Measurements on unstrained MgSe (zincblende, F-43m) find a band gap of 4.0 eV. Within HISS+SOC, zinc blende MgSe (sheared by +2.25% between the [001] and [110] axes) is found to have a calculated direct gap Eg,dir of 3.880 eV and a harmonic mean of the directional hole effective masses of 0.574 m_0.
Within r²SCAN, Ba2Ir2Al7Sn (P2/m) is found to have an average Sn-site bond length (2 nearest neighbors) of 2.555 Å.
TiSnS2Se2 (P-3m1) was studied in vdW-DF-cx (remark: doubtful: it includes the strain energy of another functional's geometry), where its formation enthalpy equals -0.86 eV atom⁻¹.
Mg2BiI (P4/mmm) was studied in HSE, where its mean density of states in a window of roughly ±0.2 eV centred on EF equals 0.215 states/eV per atom and its mean Fermi velocity ⟨vF⟩ equals 6.391 10⁵ m/s.
C13H10N4Te5 (C2) was studied in rVV10, where its average volume per atom equals 14.8 A^3/atom.
Pt4S (P-42_1c) was studied in HSEsol, where its calculated E_gap equals 0.00 eV.
Experimentally, C4H9NO3 (P212121) has a volume of 8.27 Å³/atom (100 K, diffraction). Within MACE-MPA-0+D3(BJ) (machine-learned potential), C4H9NO3 (P212121) is found to have an average volume per atom of 8.4 A^3/atom.
Hf3Pd2Al3 (P-62m) (-2% uniaxial strain along [1-100]) was studied in r²SCAN, where its lattice constant a equals 7.025 Å, its c equals 3.367 Å, its density equals 9.461 g/cc, its average distance from each atom to its closest neighbor equals 2.737 Å, its smallest first-neighbour distance of hafnium equals 2.720 Å and its maximum first-shell bond length around hafnium equals 3.367 Å.
Mn2Ge (P6_3/mmc) (-3% [0001] uniaxial strain) was studied in GGA-PBEsol, where its mean transverse normal strain equals 0.230 %.
When WNi4 (I4/m) is measured, the volume is 11.67 Å³/atom (diffraction). D1a WNi4 was studied in r²SCAN, where its average volume per atom equals 11.4 A^3/atom.
Fe9Mo3Co2 (Amm2) (at a pressure of 5 GPa) was studied in r²SCAN (remark: doubtful), where its lattice constant a equals 4.106 Å, its b-axis length equals 4.105 Å, its c equals 20.17 Å, its density equals 8.872 g/cc, its average distance from each atom to its closest neighbor equals 2.491 Å and its smallest first-neighbour distance of molybdenum equals 2.499 Å.
In experiments on SnSe (α, Pnma), the shear modulus is 16 GPa, the Young's modulus is 39 GPa and the Poisson's ratio is 0.22. β-SnSe was studied in rev-vdW-DF2, where its Hill shear modulus equals 19.11 GPa, its Young's modulus (Voigt–Reuss–Hill average) equals 48.66 GPa, its structural energy difference relative to the Pnma form equals 4.59 meV atom⁻¹ and its polycrystalline Poisson's ratio ν (Hill average) equals 0.273.